compound & space group & measured & method & result \\
\hline
LiNiO2 & No. 11 & LiNiO2 (R-3m): band gap = 0.4 eV (powder) & r2SCAN+U & calculated least direct gap 1.01 eV \\
Pd4Pt2B & No. 70 & - & r2SCAN meta-GGA & density 13.86 g/cm³; energy above competing phases 2 meV/atom; cohesive energy 5.02 eV/atom; states at Fermi level 0.76 per eV per atom \\
ordered Ga0.25Al0.75As & No. 121 & - & r2SCAN meta-GGA & formation energy -0.58 eV per atom \\
Li3BC2 & No. 12 & - & r2SCAN meta-GGA & contrast of the reflectance between polarisations at 633 nm 22 points \\